First-principles data

When Al substituting for Ge (next to 1 S) in Ge2STe [Pmc21] (1 in 16) is calculated with rVV10, the substitution energy E_sub is -0.14 eV.
We ran HSE06 on a neutral hydrogen interstitial defect (H_i) in bixbyite Mn2O3 [Ia-3] (supercell of 40 atoms) and found that its computed widest band gap in the vicinity of the Fermi level is 0.332 eV, its computed energy gap between occupied and unoccupied states is 0.000 eV, its total spin moment per cell is 63 μ_B and its largest atomic spin magnetic moment is 3.877 μ_B. In the lab, Mn2O3 (Ia-3) shows a band gap of 1.4 eV (film, optical absorptance).
When the (110) face of Rh5Pd [P4/mmm] (7.6 Å thick film) is calculated with HSE06 (remark: doubtful: it includes the strain energy of another functional's geometry), the E_surf is 2.54 J/m².
When Br substituting for Se in Cd4SSe2Te [I-42m] (1 in 8) is calculated with r²SCAN, the length of lattice vector a is 6.222 angstrom, the lattice parameter c is 12.39 angstrom, the average of the 4 shortest interatomic distances from the doping site is 2.912 angstrom and the change in cell volume per atom is 2.031 %.
We ran PBEsol on a cadmium-for-magnesium substitution (Cd_Mg) (next to 4 In and 8 Mg) in Mg6InAl [P4/mmm] (1-in-24 replacement) and found that its average DOS within approximately ±0.4 eV of the Fermi level is 0.410 states/eV per atom.
When a lithium-for-copper substitution (Li_Cu) in Ag5Cu [Amm2] (1-in-6 replacement) is calculated with vdW-DF3-opt2, the average DOS within approximately ±0.4 eV of the Fermi level is 0.280 states/eV per atom.
We ran r²SCAN on a neutral H interstitial in Sr14CaMg [P4/mmm] (32-atom cell) and found that its average DOS within approximately ±0.4 eV of the Fermi level is 1.146 states/eV per atom.
When ScSeCl [Pmmn] is calculated with HSE06+D3, the computed bandgap is 2.37 eV.
When NbFeIrAl [F-43m] is calculated with optPBE-vdW (remark: doubtful: it includes the strain energy of another functional's geometry), the E_f is -0.54 eV per atom.
We ran HSE06 on Al4P3As [Pmm2] and found that its computed widest band gap in the vicinity of the Fermi level is 2.045 eV and its computed energy gap between occupied and unoccupied states is 2.045 eV.
We ran PBEsol on a (100)-cut slab of Ba2PtPd (slab thickness of about 11 Å, surface indexed in the ordered cell) and found that its work function φ is 2.62 eV.
When Sc substituting for Sb (site 1 of 3) in SbTe [P-3m1] (1 in 18) is calculated with r2SCAN+rVV10, the length of lattice vector a is 4.294 angstrom, the lattice parameter c is 24.37 angstrom, the average of the 6 shortest interatomic distances from the doping site is 2.966 angstrom and the change in cell volume per atom is 0.011 %.